HSE06@PBE run on 3R-moly disulfide (#160), 2D sheet, 3L (remark: doubtful) finished: ionization potential = 5.43 eV [measured: MoS2 (2H monolayer, P63/mmc): ionisation energy = 6.02 eV (monolayer, UPS)]
GGA-PBE run on tetragonal WSi2 (I4/mmm), (001) surface, 3.9 Å film finished: work function = 4.48 eV [measured: WSi2 (I4/mmm): work function = 4.62 eV]
optB88-vdW run on CuPt-type In0.5Al0.5P, (11-20) slab, d_slab = 4.1 Å finished: ionization potential = 5.93 eV
HSE run on tetragonal SrCaPBr (#123) finished: calculated smallest direct gap = 0.530 eV
RPBE run on pyrite-type SnO2 (Pa-3), (001) surface, 10.2 Å film finished: ionization potential = 7.20 eV [measured: SnO2 (P42/mnm): ionisation energy = 8.6 eV]
PET-MAD-S 1.6 (machine-learned potential) run on cubic nickel disilicide (#225), (111) slab, d_slab = 9.3 Å finished: surface energy = 1.29 J/m²
DFT-LDA run on hexagonal ScGa3C3 (#187), (11-20) slab, d_slab = 6.9 Å finished: ionization potential = 3.96 eV
revPBE run on FePtSi2 (P21), (001) surface, 4.7 Å film (remark: doubtful) finished: electron affinity = 4.84 eV
HSE06@PBE run on 6R-PbI2 (R-3m), sheet, 1 layer finished: calculated band gap = 3.26 eV [measured: PbI2 (P63mc): optical gap = 2.58 eV (nanostructure, 3 layers, 3 nm, 4 K, exciton photoluminescence peak wavelength)]
rSCAN run on MnBi2Te4 (R-3m), sheet, 1 layer finished: largest spin moment on one atom = 4.331 μB
MACE-MPA-0 (machine-learned potential) run on ε-iron monosilicide finished: volume = 10.7 Å³ per atom
revPBE run on orthorhombic barium difluoride (#62), (001) slab, d_slab = 16.0 Å (remark: doubtful: it includes the strain energy of another functional's geometry) finished: surface energy = 0.30 J/m² [measured: BaF2 (fluorite, Fm-3m): surface energy = 0.28 J/m² (controlled cleavage)]
PET-OMat-S+D3(BJ) (machine-learned potential) run on pyrochlore yttrium digermanate, Al atom occupying a Ge lattice site, 1 of 8 replaced finished: substitution energy = -2.08 eV
PET-OMat-S (machine-learned potential) run on monoclinic carborundum (#12), (100) slab, d_slab = 19.9 Å finished: surface energy = 1.41 J/m² [measured: SiC (phase not stated): mean surface energy = 2.8 J/m² (ceramic)]
SevenNet-0 (machine-learned potential) run on monoclinic ordered Cd0.2Mg0.4Zn0.4O (#8) finished: volume = 13.2 Å³ per atom
r²SCAN run on beta-trisilicon tetranitride, (0001) slab, d_slab = 4.4 Å finished: calculated band gap = 1.63 eV [measured: bulk Si3N4 (amorphous): band gap = 5.0 eV (298 K)]